According to GGA-PBEsol, Ag2Hg7 (space group P-31m, no. 162) (on the lattice of Au7Ag2) has a DOS within ~0.2 eV of E_F of 0.296 states/eV per atom.

According to PBEsol+DMFT, Ti3AlN2 (space group P63/mmc) has a largest paramagnetic-state d-shell local moment at long times of 0.109 Bohr magnetons, a largest instantaneous d-shell magnetic moment of 1.534 Bohr magnetons and a mass enhancement m*/m of 1.178.

According to AM05+U, MoCuF6 (space group R-3, no. 148) has a DOS within ~0.2 eV of E_F of 0.787 states/eV per atom, a spin polarization P close to the Fermi level of 100 % and a largest atomic spin magnetic moment of 1.035 Bohr magnetons.

At the r2SCAN+D3(BJ) level, V4S5Se2Te (space group P3m1, no. 156) shows an E_f of -0.92 eV/atom.

According to r²SCAN, Pd3Pt2Ni3 (space group R3m) (at 12 GPa) has a DOS within ~0.2 eV of E_F of 0.617 states/eV per atom, a spin polarization P close to the Fermi level of -34.67 % and a largest atomic spin magnetic moment of 1.037 Bohr magnetons.

According to AM05, InNi2Co2U (space group Imm2, no. 44) has a calculated electronic band gap of 0.00 eV.

According to r²SCAN, WHfSiGe (space group P2_1/m, no. 11) (on the lattice of HfTiSiGe) has an average nearest-neighbor distance ⟨d_NN⟩ of 2.543 Å and a mean bond length between the W site and its 7 nearest neighbours of 2.653 Å.

At the GGA-PBEsol level, Sc2BaB2O7 (space group Cmcm, no. 63) shows an E_f of -3.06 eV/atom.

According to GGA-PBEsol, TiPdPt6 (space group C2/m) has a V/N of 14.8 Å3/atom.

According to r²SCAN, AuH (space group P6_3mc, no. 186) (remark: doubtful; without LO-TO splitting) has a highest optical phonon frequency at Γ of 1027 cm^-1.

At the LDA level, Zr4N (space group Cmce) shows a DOS within ~0.2 eV of E_F of 0.786 states/eV per atom.

At the HSE level, LiNbO2 (space group P63/mmc) shows a unit-cell edge length a of 2.889 Å, a lattice parameter c of 10.41 Å, a ρ of 5.817 g cm⁻³, an average nearest-neighbor distance ⟨d_NN⟩ of 2.113 Å, a shortest Nb–neighbor distance in the first coordination shell of 2.121 Å and a maximum distance from Nb to its first-shell neighbors of 2.121 Å. When LiNbO2 (P63/mmc) is measured, a = 2.906, c = 10.447 Å (hexagonal, X-ray powder diffraction).

At the r²SCAN level, V5Nb (space group Cmmm, no. 65) (-1.5% biaxial strain in the (001) plane) shows a maximum distance from Nb to its first-shell neighbors of 3.084 Å and a strain perpendicular to the (001) plane of 1.624 %.

According to rSCAN, CrB-type NbB (space group Cmcm) (+1.5% biaxial strain in the (001) plane) has a DOS within ~0.2 eV of E_F of 0.246 states/eV per atom, an avg. Fermi velocity v_F of 5.869 10⁵ m/s, an E_strain of 8.753 meV/atom and a mean in-plane normal stress in the tension-positive convention of 8.114 GPa.

At the r2SCAN+D3(BJ) level, C18H16S2 (space group P21/c) shows a lowest zone-center optical phonon frequency (negative if imaginary) of 34.18 cm^-1.

At the SevenNet-l3i5 (machine-learned potential) level, Rh2CuAl3 (space group P4/mmm) shows an elastic constant C44 of 70.51 GPa, an isotropic Poisson ratio (VRH) of 0.427, a longitudinal wave velocity of the polycrystalline aggregate of 5.339 km/s, a polycrystalline shear wave velocity of 1.910 km/s and a Θ_D (elastic) of 271.6 K.

According to GGA-PBEsol, PdSi (palladium monosilicide) (space group C2/m, no. 12) has a V/N of 14.9 Å3/atom. In experiments on PdSi (Pnma), the volume is 14.51 Å³/atom (diffraction).

According to MACE-MPA-0 (machine-learned potential), NbMnNi2 (space group I4/mmm) (on the lattice of MoMnNi2) has an isotropic shear modulus μ (Hill approximation) of 92.75 GPa, a Young's modulus (Voigt–Reuss–Hill average) of 242.3 GPa, an elastic constant C11 of 253.6 GPa, an elastic constant C12 of 171.6 GPa, an elastic constant C13 of 170.3 GPa and an elastic constant C33 of 371.7 GPa.

At the SCAN level, Ta4V6GeSi (space group P-3m1) shows a DOS within ~0.4 eV of E_F of 1.023 states/eV per atom.

At the r²SCAN level, GaAl3P4S12Se4 (space group P1, no. 1) (+1% biaxial strain in the (001) plane) shows a unit-cell edge length a of 8.107 Å, a b-axis length of 8.937 Å, a lattice parameter c of 9.901 Å, a ρ of 2.808 g cm⁻³, an average nearest-neighbor distance ⟨d_NN⟩ of 2.117 Å and a shortest Al–neighbor distance in the first coordination shell of 2.274 Å.

According to HSE, In4Al2Sb3As3 (space group P-4m2) (+2.4% biaxial strain in the (001) plane) has a calculated electronic band gap of 0.29 eV.

At the GGA-PBEsol level, Ni2Pt5 (space group I4/mmm, no. 139) shows a unit-cell edge length a of 2.738 Å, a lattice parameter c of 25.68 Å, a ρ of 18.85 g cm⁻³, an average nearest-neighbor distance ⟨d_NN⟩ of 2.598 Å, a shortest Pt–neighbor distance in the first coordination shell of 2.580 Å and a maximum distance from Pt to its first-shell neighbors of 3.135 Å.

According to RS-DDH, PtTe2O8 (space group C2/m, no. 12) has a calculated minimum direct energy gap of 3.278 eV.

At the r2SCAN+rVV10 level, Rh5Cr (space group P4/mmm, no. 123) (+2.4% uniaxial strain along [100], other dimensions held) shows a DOS within ~0.2 eV of E_F of 1.137 states/eV per atom.